Computed values

## FeB2 (P6/mmm, hexagonal)
CHGNet 0.3.0 (machine-learned potential) results
volume per atom: 7.3 Å^3/atom
measured: volume 8.12 Å³/atom (diffraction)